r²SCAN gives YbCuTeF (#129) an enthalpy of formation of -1.97 eV atom⁻¹.
r²SCAN gives Cu4Mn5F18 (P1) a V/N of 12.0 A^3/atom.
In the lab, ScTe (P63/mmc) shows a volume of 24.71 Å³/atom (293 K, diffraction). PBE predicts that scandium monotelluride (ScTe) (#194) has a V/N of 25.5 A^3/atom.
PBE gives Mo$_{2}$IrB$_{2}$ (#58) a calculated band gap E$_{g}$ of 0.00 eV.
PBE0 gives SrLa$_{6}$Zr$_{6}$F$_{44}$ (#146) a calculated band gap E$_{g}$ of 9.43 eV.
r²SCAN gives BaY$_{3}$H$_{5}$ (#129) an enthalpy of formation of -0.62 eV atom⁻¹.
Experimentally, BeO (P63mc) has a band gap of 10.4 eV. HSE06 predicts that BeO (Fm-3m) has a calculated band gap E$_{g}$ of 10.39 eV.
r²SCAN gives YAgSi (#189) an enthalpy of formation of -0.64 eV atom⁻¹.
r²SCAN+rVV10 gives LaAuGa2 (Cmcm) a bulk modulus of 92 GPa.
r²SCAN+rVV10 gives 4H-cadmium bromide a total magnetic moment per atom of 0.00 μB/atom.
r²SCAN+U gives Ba2MnTiO6 (R3m) a V/N of 13.1 A^3/atom.
In experiments on CaBr2 (Pnnm), the cohesive energy is 3.76 eV per atom (heats of formation). In experiments on CaBr2 (orthorhombic, Pnnm), the density is 3.353 g/cm³ (298 K). PBE gives rutile-type calcium bromide (#136) (spin-restricted) a density ρ of 3.20 g/cm^3 and an atomization energy per atom of 3.60 eV atom⁻¹.
In the lab, PbF4 (I4/mmm) shows a volume of 14.48 Å³/atom (diffraction). r²SCAN gives PbF4 (P62) a V/N of 12.6 A^3/atom.
r²SCAN+rVV10 predicts that Tl2HgO2 (P-3m1) has a V/N of 22.2 A^3/atom.
r²SCAN+U predicts that K3FeF5 (C2/c) has a V/N of 15.7 A^3/atom.
PBE gives potassium hexafluorohafnate (K$_{2}$HfF$_{6}$) (#63) an enthalpy of formation of -3.40 eV atom⁻¹.
r²SCAN+rVV10 gives Tl2CdSiS4 (I-42m) an enthalpy of formation of -0.70 eV atom⁻¹.
r²SCAN predicts that BaAuGe$_{3}$ (#107) has an enthalpy of formation of -0.47 eV atom⁻¹.
r²SCAN gives YBeSi (P63/mmc) an elastic shear modulus of 89 GPa and a Young's modulus of elasticity of 205 GPa.
r²SCAN+rVV10 gives KNiF$_{4}$ (#55) a V/N of 13.2 A^3/atom.
HSE06 predicts that CoAuO$_{2}$ (#166) has a B (HSE06) of 214 GPa, a shear modulus calculated with the HSE06 hybrid functional of 83 GPa and a Young's modulus calculated with HSE06 of 221 GPa.
r²SCAN+U+rVV10 predicts that VTcCl$_{6}$ (#163) has a calculated band gap E$_{g}$ of 0.82 eV.
HSE06 predicts that Hg$_{2}$InF$_{5}$ (#12) has a total magnetic moment per atom of 0.00 μB/atom.
r²SCAN+U predicts that BaCo$_{2}$O$_{4}$ (#40) has a V/N of 15.6 A^3/atom.